PET-OMat-S+D3(BJ) (machine-learned potential) run on trigonal Mg5ZnTe6 in P31m finished: atomic volume = 32 Å³ per atom
HSE06 run on monoclinic Sr5MgSe6 in C2/m finished: calculated band-gap energy = 3.2 eV
r2SCAN+rVV10 run on NbRu2Al in Fm-3m, +0.5% uniaxial strain along [111] finished: atomic volume = 15 Å³ per atom [experimental value: unstrained NbRu2Al (Fm-3m): volume = 14.43 Å³/atom (diffraction)]
r2SCAN run on orthorhombic Mg3Hf2ZrIr3Al3 in Imm2 (remark: doubtful) finished: CBM effective mass = 1.26 mₑ
HSE06 run on orthorhombic Rb2Cu2HfS4 in C222, uniaxial strain ε = -1.5% along [001] finished: longest Hf–X distance (X = first-shell neighbor) = 2.378 Å, avg. transverse strain εT = 0.335 %
MS1 run on ScPb2TaO6 in Amm2 finished: atomic volume = 14 Å³ per atom
Stillinger-Weber (force field) run on tetragonal ordered Hg0.2Zn0.8S in I-4, (001) in-plane biaxial strain of +1.6% finished: E(ε) − E(0) = 2.853 meV per atom, average in-plane stress (σxx + σyy)/2 (tensile > 0) = 1.360 GPa
evGW0@r2SCAN run on hexagonal HfSiO4 in P63mc, in the TiSiO4 lattice finished: calculated band-gap energy = 7.6 eV [experimental value: unstrained HfSiO4 (amorphous): band gap = 6.0 eV]
SCAN+rVV10 run on rhombohedral NaBiS2 in R-3m finished: formation energy per atom = -0.6 eV atom⁻¹
LDA run on tetragonal YTiRu2 in P4/mmm finished: wavenumber of the lowest-lying optical phonon at the Brillouin zone centre (negative if imaginary) = 118.2 1/cm
r2SCAN run on NaCaLaF6 in P3, -2% biaxial strain in the (0001) plane finished: ε(0) = 9
PBEsol run on trigonal WTiC in P-3m1 finished: atomic volume = 12 Å³ per atom